DFT results

crystal & symmetry & case & functional & remark & top zone-centre optical mode [1/cm] & measured \\
\hline
AgLiO & F$\bar{4}$3m & - & MS2 & without LO-TO splitting & 261 & - \\
ordered PbZr$_{0.5}$Ti$_{0.5}$O$_3$ & P4/mmm & - & SevenNet-0 (machine-learned potential) & without LO-TO splitting & 769 & - \\
CoFe & P-6m2 & -0.5% biaxial strain in the (0001) plane & SevenNet-l3i5 (machine-learned potential) & without LO-TO splitting & 288 & - \\
PtRbCsCl$_6$ & F$\bar{4}$3m & at 2 GPa & DFT-PBEsol & without LO-TO splitting & 344 & - \\
hafnium tetrachloride (HfCl$_4$) & P2/c & - & PBE+D3(BJ) & without LO-TO splitting & 385 & - \\
corundum-type Ta$_2$Mg$_4$O$_9$ & - & - & DFT-PBEsol & without LO-TO splitting & 804 & highest zone-centre phonon = 823 cm⁻¹ (powder, 84 K, Raman scattering) \\
PbIn & Pm$\bar{3}$m & on the lattice of LiPb & DFT-PBE & without LO-TO splitting & 127 & - \\
CoPdOS & R3m & - & SevenNet-l3i5 (machine-learned potential) & without LO-TO splitting & 607 & - \\
VMn & Pm-3m & - & DFT-PBEsol & without LO-TO splitting & 257 & - \\
h-boron nitride & P6$_3$/mmc & +0.8% uniaxial strain along [11-20] & GFN1-xTB (tight binding) & without LO-TO splitting & 1245 & unstrained BN (hexagonal, AA' stacking, P63/mmc): highest zone-centre phonon = 1366 cm⁻¹ (Raman spectroscopy) \\
Ga2AlN3 & P3m1 & +3% biaxial strain in the (0001) plane, other dimensions held & DFT-PBEsol & without LO-TO splitting & 709 & - \\
2H-tungsten diselenide & - & +2.4% biaxial strain in the (0001) plane & GFN1-xTB (tight binding) & without LO-TO splitting & 301 & unstrained WSe2 (P63/mmc): highest zone-centre phonon = 310 cm⁻¹ (resonant Raman scattering) \\
ordered CuIn$_{0.5}$Ga$_{0.5}$O$_2$ & P$\bar{3}$m1 & - & DFT-PBE & without LO-TO splitting & 699 & - \\
ordered Cs$_{0.5}$Na$_{0.5}$F & P4/mmm & - & PET-MAD-S 1.6 (machine-learned potential) & without LO-TO splitting & 273 & - \\
Au2Bi & Fd-3m & - & DFT-PBE & without LO-TO splitting & 172 & - \\
ordered Hf$_{0.5}$Zr$_{0.5}$ & P$\bar{6}$m2 & +1.5% biaxial strain in the (0001) plane & PET-OMat-S (machine-learned potential) & without LO-TO splitting & 122 & - \\